Simulation summary

Calculations on I4 In1 Li2 Tl1 (P2/m) with r2SCAN50 yield a calculated VBM–CBM gap of 4.27 eV.
With TM, we obtain for YAu5 (P6/mmm) a ΔEf of -0.31 eV/atom.
With r2SCAN, we obtain for SiSe2 (I-42d) (+3.6% biaxial strain in the (001) plane) a volume per atom of 27.3 A^3/atom. As measured, unstrained SiSe2 (Ibam) has a volume of 28.28 Å³/atom (diffraction).
With HSE06, we obtain for As1 Au1 C2 Ta4 (P-6m2) a density of states N(E) averaged over approximately EF ± 0.2 eV of 0.246 states/eV per atom.
With BEEF-vdW, we obtain for La2Y2O (P4/mmm) (remark: doubtful: the cell and its end members may not have kept one structure) a mixing energy relative to La4O and Y4O in the Pm-3m structure of -43.99 meV/atom.
Calculations on B2 Cu2 S3 Se1 (C2) with PET-OMat-S (machine-learned potential) yield a Hill shear modulus of 57.92 GPa, a modulus of elasticity (Hill average) of 147.1 GPa, a Poisson's ratio νH in the Hill approximation of 0.270, a longitudinal acoustic velocity (polycrystalline average) of 6.380 km/s, a transverse acoustic velocity vT in polycrystalline form of 3.582 km/s and a Debye temperature ΘD from the average sound velocity of 482.4 K.
Calculations on Cu4 Ge2 Zr3 (P-62m) with r2SCAN yield a unit-cell parameter a of 6.405 angstrom, a unit cell dimension c of 4.006 angstrom, a ρ of 7.853 g/cc and an average nearest-neighbor distance of 2.538 angstrom.
Calculations on Cd1 Hg2 S5 Se1 Zn3 (Cm) ((001) biaxial strain, ε = +1.2%) with r2SCANh+SOC yield a volume per atom of 23.1 A^3/atom.
Calculations on C2 Mn2 Sr1 (I4/mmm) with HISS (remark: without LO-TO splitting) yield a highest phonon wavenumber at q = 0 (without LO–TO splitting) of 550 cm⁻¹.
Calculations on Mn4 Pd3 Pt1 (P4/mmm) with HSE06 (remark: not the ground state; doubtful) yield an electron spin polarization in an energy window around EF of -2.95 %.
With r2SCAN, we obtain for ordered MgS0.2Se0.8 (I4/mmm) a volume per atom of 19.9 A^3/atom.
Calculations on Cd1 Mg2 Te4 Zn1 (R3m) with HSE06 yield a volume per atom of 33.0 A^3/atom.
With PBEsol, we obtain for NiAlSn (F-43m) a density of states N(E) averaged over approximately EF ± 0.2 eV of 0.330 states/eV per atom, a mean Fermi velocity ⟨vF⟩ of 9.682 10⁵ m/s, a Hill shear modulus of 54.43 GPa, a modulus of elasticity (Hill average) of 141.3 GPa, an elastic modulus C11 of 189.3 GPa and an elastic modulus C12 of 79.95 GPa.
Calculations on Au1 Co1 Cu1 (P3m1) with PBEsol (remark: without LO-TO splitting) yield a highest phonon wavenumber at q = 0 (without LO–TO splitting) of 252 cm⁻¹.
With SCAN+rVV10, we obtain for Ag1 Cd3 La2 (P-6m2) a density of states N(E) averaged over approximately EF ± 0.2 eV of 0.648 states/eV per atom.
With HSE03+SOC, we obtain for Cr1 Hf2 In1 (P4/mmm) a wavenumber of the lowest-lying optical phonon at the Brillouin zone centre (negative if imaginary) of 77.10 cm⁻¹.
With HSEsol+SOC, we obtain for Ir1 Si1 (P4/nmm) a calculated VBM–CBM gap of 0.00 eV.
With HSE12, we obtain for Al5 Ga1 N5 P1 (P3m1) ((0001) plane strained biaxially by +3%, remaining dimensions unchanged) a density of states N(E) averaged over approximately EF ± 0.4 eV of 0.016 states/eV per atom.
Calculations on Ga5 In1 Sb6 (P3m1) ((10-10) biaxial strain, ε = -2%) with PET-OMat-S (machine-learned potential) (remark: without LO-TO splitting) yield a highest phonon wavenumber at q = 0 (without LO–TO splitting) of 214 cm⁻¹.
Calculations on Ge1 Sc2 Se6 Si1 (R3) with rVV10 yield a volume per atom of 25.2 A^3/atom.
Calculations on Cl6 Ge2 Rb1 Tl1 (R3) with DD-RSH-CAM+SOC yield a calculated VBM–CBM gap of 3.46 eV.
Calculations on MgScPdSn (F-43m) with HISS yield a density of states N(E) averaged over approximately EF ± 0.2 eV of 0.353 states/eV per atom.
With r2SCAN+rVV10, we obtain for Al1 Mg1 Rh2 (P4/mmm) a ΔEf of -0.87 eV/atom.
Calculations on As1 In4 P1 Sb2 (I-4) (uniaxial [001] strain of -1%) with LDA yield a volume per atom of 29.6 A^3/atom.
With HSE06, we obtain for As2 Ca2 Hg1 Zn1 (Cm) a volume per atom of 24.5 A^3/atom.
With r2SCAN, we obtain for B1 In2 La1 Ru2 (P4/mmm) a density of states N(E) averaged over approximately EF ± 0.2 eV of 0.332 states/eV per atom, an intraband plasma frequency ωp (isotropic average) of 2.627 eV, an in-plane Drude plasma frequency of 2.415 eV, a free-carrier plasma energy in the c direction of 3.007 eV, a mean ρ0 × λ over crystal directions of 30.76 10⁻¹⁶ Ω m² and a product of resistivity and electron mean free path in the ab plane of 32.67 10⁻¹⁶ Ω m².
Calculations on Ba1 O8 Pb1 W2 (I-4m2) with N12 yield an elastic modulus C13 of 41.23 GPa, an elastic modulus C33 of 129.7 GPa, an elastic modulus C44 of 0.48 GPa, a Poisson's ratio νH in the Hill approximation of 0.433, a longitudinal acoustic velocity (polycrystalline average) of 3.318 km/s and a transverse acoustic velocity vT in polycrystalline form of 1.138 km/s.
Calculations on F6 K2 Pb1 Zn1 (Fm-3m) with LAK yield a hole effective mass (harmonic mean over directions) of 0.858 m₀.
Calculations on Ca2 O7 V2 (P-1) (uniaxial [010] strain of +1.5%) with r2SCAN yield a static k value of 13.7.
With WC, we obtain for Mg2CdSc6Ga3 (Cmmm) a density of states N(E) averaged over approximately EF ± 0.4 eV of 0.757 states/eV per atom.
With PET-MAD-S 1.6 (machine-learned potential), we obtain for As2 Ba2 Sr1 (P-3m1) (remark: without LO-TO splitting) a highest phonon wavenumber at q = 0 (without LO–TO splitting) of 151 cm⁻¹.
Calculations on Ni1 Pt1 Sc1 Sn1 (F-43m) with PBEsol yield a volume per atom of 16.2 A^3/atom.